Calculated properties

r2SCAN meta-GGA run on cubic inverse perovskite Sr3SiO (remark: doubtful: the gap is so narrow that the bands may be crossed or inverted) finished: calculated E_gap = 0.07 eV [measured: Sr3SiO (Pnma): optical gap 0.84 eV (from a Tauc plot for a direct gap, at room temperature, by diffuse reflectance, on a pressed powder)]
HSE06 hybrid DFT run on gallium(III) telluride (I4_1md, No. 109), -0.75% biaxial strain in the (001) plane finished: calculated E_gap = 1.68 eV [measured: unstrained Ga2Te3 (sphalerite, F-43m): band gap 1.35 eV (298 K)]
HISS run on Ag4Cu4Bi3Sb (P-43m, No. 215) finished: calculated E_gap = 0.00 eV
HSE06+D3(BJ) run on 1T-SnSe2 (P-3m1), -1% uniaxial strain along [0001] finished: calculated E_gap = 1.27 eV [measured: unstrained SnSe2 (CdI2 type, P-3m1): band gap 0.97 eV (single crystal, 300 K, indirect, forbidden transitions, optical absorption edge)]
TASK run on BaCrNiAs2 (I-4m2, No. 119), +3.6% biaxial strain in the (100) plane, other dimensions held (remark: doubtful) finished: calculated E_gap = 0.00 eV
HISS run on K2TeS3 (Cc), on the lattice of Ag2TeS3 finished: calculated E_gap = 1.86 eV
HSE06 hybrid DFT run on Zr3Rh2AuAl3 (P-62m, No. 189) finished: calculated E_gap = 0.00 eV
r²SCAN+D3(BJ) run on K3Ag3Sb2 (R-3m) finished: calculated E_gap = 1.36 eV
HSE03 run on CaMgPH (R-3m, No. 166), -1% biaxial strain in the (11-20) plane finished: calculated E_gap = 1.84 eV
GGA-PBEsol run on Cd2HgZnS4 (P-4m2), on the lattice of Cd2HgZnSe4 finished: calculated E_gap = 0.39 eV
HSE06 hybrid DFT run on PbZnS2 (Pmn2_1, No. 31), at 2 GPa finished: calculated E_gap = 0.87 eV
HSE06 hybrid DFT run on LaZrCo2Si2 (P-3m1) finished: calculated E_gap = 0.00 eV
HSE06 hybrid DFT run on RbZn2BO3Br2 (R32, No. 155) finished: calculated E_gap = 5.37 eV [measured: optical gap 5.79 eV (UV absorption edge)]
LDA (VWN) run on LaBiO2Te (I4mm, No. 107) finished: calculated E_gap = 0.80 eV
GW (G0W0@PBEsol) run on CaMgTl2Br5Cl (P1, No. 1) finished: calculated E_gap = 5.37 eV
vdW-DF-cx run on delafossite ScCuO2 (R-3m), -2.4% uniaxial strain along [0001] finished: calculated E_gap = 2.37 eV [measured: unstrained ScCuO2 (3-layer polytype, R-3m): optical gap 3.88 eV (powder, UV-vis absorption spectra)]
r²SCAN-L run on TiWCAs (P-6m2) finished: calculated E_gap = 0.00 eV
GW (G0W0@HSE06) run on ordered Cd0.5Zn0.5S (P3m1, No. 156) finished: calculated E_gap = 2.93 eV
HSE06 hybrid DFT run on Fe7Ga (Fm-3m, No. 225) finished: calculated E_gap = 0.00 eV
DFT-LDA run on B2 CoGa (Pm-3m), +2% uniaxial strain along [001], other dimensions held finished: calculated E_gap = 0.00 eV
evGW0@r²SCAN run on boron nitride (Fmm2, No. 42) finished: calculated E_gap = 5.33 eV [measured: BN (h-BN, P63/mmc): band gap 5.9 eV (approximate)]
RS-DDH run on MgGa2S2Te2 (C2, No. 5) finished: calculated E_gap = 2.55 eV
r2SCAN meta-GGA run on La2Pd2PNO2 (P4mm, No. 99) finished: calculated E_gap = 0.00 eV
GGA-PBEsol run on In2PAs (R-3m) (remark: doubtful: the gap is so narrow that the bands may be crossed or inverted) finished: calculated E_gap = 0.12 eV
MS-B86bl run on 2H-NbS2 (P63/mmc), +1% uniaxial strain along [11-20] finished: calculated E_gap = 0.00 eV [measured: unstrained NbS2 (P63/mmc): band gap 0 eV (a metal, no gap)]
HSE06+D3(BJ) run on GaBP2 (R3m, No. 160), +1.5% uniaxial strain along [1-100] finished: calculated E_gap = 1.09 eV
GGA-PBEsol run on ordered Ca2Pd2Mg0.5Zn0.5 (C2/m, No. 12) finished: calculated E_gap = 0.00 eV
HSE06 hybrid DFT run on Ni2Ge (P63/mmc), -0.5% biaxial strain in the (11-20) plane finished: calculated E_gap = 0.00 eV
HISS+SOC run on Pb3Zn2Te5 (R3m, No. 160) finished: calculated E_gap = 0.95 eV
HSE06 hybrid DFT run on AuCrSe2 (R3m, No. 160) finished: calculated E_gap = 0.62 eV
HSE06 hybrid DFT run on HfZrCSe (R3m), on the lattice of HfZrCS finished: calculated E_gap = 0.00 eV
HSEsol run on Ti2GaGe3 (Amm2, No. 38), +2.4% biaxial strain in the (001) plane, other dimensions held finished: calculated E_gap = 0.00 eV